First-principles data

Within PBEsol, a neutral vacant aluminum site (VAl) in ordered Ga₀.₅Al₀.₅N [P3m1] (cell size N_atoms = 36) (remark: doubtful: the moment doesn't fit the electron count, so bands are partly filled on this k-mesh) is found to have a cell spin magnetic moment of 0.585 μ_B and a max. atomic spin moment ms of 0.467 μ_B.
Within PET-OMat-S (machine-learned potential), PtNiSi₂ [Pmc2₁] is found to have a volume of 13.7 A^3/atom.
Bismuth substituting for selenium (BiSe) in CaY₂Te₂Se₂ [P2/m] (substituted fraction x = 1/8) was studied in PBEsol, where its energy of substitution equals 3.30 eV.
Within optB88-vdW, 2H-SnS₂ [P3̄m1] is found to have an enthalpy of formation of -0.48 eV atom⁻¹. In experiments on it, the formation enthalpy is -153.6 kJ/mol (berndtite, 298 K).
A neutral fluorine interstitial (Fᵢ) in spinel ZnIn₂O₄ [Fd3̄m] (28-atom supercell, elemental reference states) was studied in PBE (remark: doubtful: it includes the strain energy of another functional's geometry), where its E_form equals 0.88 eV.
Within LDA, NiAs-type CrSb is found to have a volume of 18.9 A^3/atom. Experimentally, it has a volume of 19.88 Å³/atom (diffraction).
ordered Ga₀.₅In₀.₅Sb [P3m1] was studied in PBE, where its calculated energy separation between the highest filled and lowest empty states equals 0.000 eV.
Within r²SCAN+rVV10, Co substituting for Mn in Ti2MnOs [Fm-3m] (1 in 8) is found to have an average DOS within approximately ±0.4 eV of the Fermi level of 0.555 states/eV per atom, a spin polarisation in the vicinity of the Fermi level of -52.78 % and a max. atomic spin moment ms of 1.540 μ_B.
Cadmium substituting for gallium (CdGa) in In₂GaTe₂Se [P3m1] (substituted fraction x = 1/4) was studied in PBEsol, where its cell parameter a equals 4.204 Å, its c equals 10.32 Å, its mean dopant–neighbour distance over the 6 closest atoms equals 2.932 Å and its change in average atomic volume equals 0.522 %.
YCo₃Ni₂ [Cmmm] was studied in PBE, where its net magnetic moment μ equals 0.80 μ_B/atom.
Oxygen substituting for nitrogen (ON) (site 2 of 3) in GaAl₅N₆ [P31m] (substituted fraction x = 1/18) was studied in PBEsol, where its cell spin magnetic moment equals 0.925 μ_B and its max. atomic spin moment ms equals 0.228 μ_B.
Within r²SCAN+rVV10, the Al₂CO(112̄0) surface [P6̄m2] (d_slab = 3.5 Å) is found to have a CBM depth below vacuum of 3.20 eV.
A two-dimensional crystal of InSbTe₃ [R3m] (3 monolayers) was studied in revPBE+D3(BJ) (remark: doubtful), where its vacuum work function equals 5.03 eV.
Within r²SCAN+D3(BJ)-ATM, a neutral vacant oxygen site (VO) (3-fold site) in baddeleyite (ZrO₂) (cell size N_atoms = 24) is found to have a calculated widest gap in the density of states around EF of 3.105 eV and a calculated energy separation between the highest filled and lowest empty states of 0.906 eV. Measurements on undoped ZrO2 (P21/c) find a band gap of 5.5 eV.
Phosphorus substituting for selenium (PSe) (site 5 of 5) in Pt₃SSe₅ [Cm] (substituted fraction x = 1/15) was studied in r²SCAN+D3(BJ), where its energy of substitution equals 0.40 eV.
Within rVV10, antimony substituting for tungsten (SbW) (site 1 of 3) in W₃MoSe₇Te [Cm] (substituted fraction x = 1/6) is found to have a cell parameter a of 27.71 Å, a unit-cell parameter b of 3.410 Å, a c of 5.984 Å, a mean dopant–neighbour distance over the 6 closest atoms of 2.827 Å and a change in average atomic volume of 4.224 %.